C9H10Cl2N2 (P-1): theory against experiment

Volume: calculated: r²SCAN+rVV10 10.04 Å³/atom | expt.: 10.64 Å³/atom (295 K, diffraction)